First-principles data

* As1 K1 S2 (space group P-3m1, #164): LDA hole conductivity effective mass (directional harmonic mean) 0.823 m_e, Voigt–Reuss–Hill shear modulus 30.54 GPa, Hill-averaged Young's modulus 77.03 GPa, c11 93.30 GPa, c12 34.36 GPa
* wolframite-type nickel molybdate, -1.2% [100] uniaxial strain: HSE (remark: not the ground state) calculated E_gap 3.07 eV [lab value: unstrained NiMoO4 (P2/c): band gap = 1.7 eV (polycrystal, 295 K, optical reflectance edge)]